Ca4Sn3Te7 (I4/mmm) by HSE06 with spin-orbit coupling → theoretical E_gap 0.58 eV
Y2BeAl2O7 (P-421m) by HSE06 hybrid DFT → theoretical E_gap 5.90 eV
LiLa3Ta2O8F4 (I4_1/a, tetragonal) by HSE06 hybrid DFT → theoretical E_gap 6.57 eV
CeHfO4 (Fd-3m, cubic) by r2SCAN meta-GGA → theoretical E_gap 1.91 eV
Bi3B4Br5 (R3) by HSE06 hybrid DFT → theoretical E_gap 1.71 eV
Rh2TiGa (C2/m, monoclinic) by DFT (PBEsol) → theoretical E_gap 0.00 eV
CsRbHf4Zr4N10 (Pmma, orthorhombic) by r2SCAN+rVV10 → theoretical E_gap 0.00 eV
PbCu2O2 (C2/c, monoclinic) by HSE06 hybrid DFT → theoretical E_gap 1.57 eV; vs expt.: band gap 1.7 eV (powder, optical measurement)
CsNaLa2Th5Sb8 (P3m1, trigonal) by HSE06 hybrid DFT → theoretical E_gap 0.00 eV
V3O6(AsO4) (P-4m2, tetragonal) by HSE06 hybrid DFT → theoretical E_gap 3.03 eV
B9C2N9 (R3m, rhombohedral) by GW (G0W0@r2SCAN) → theoretical E_gap 5.83 eV
Ba8Cr7ThF48 (R-3, rhombohedral) by HSE06 hybrid DFT → theoretical E_gap 2.96 eV
Ti3Cu4Sn4 (I-42m, tetragonal) by r2SCANh → theoretical E_gap 0.37 eV
Ca7MgV4O12 (P3m1, trigonal) by HSE06 hybrid DFT → theoretical E_gap 3.09 eV
SeO2 (P42/mbc) by r2SCAN meta-GGA → theoretical E_gap 4.04 eV
Co8Mn7CrS16 (P2, monoclinic) by HSE06 hybrid DFT → theoretical E_gap 1.28 eV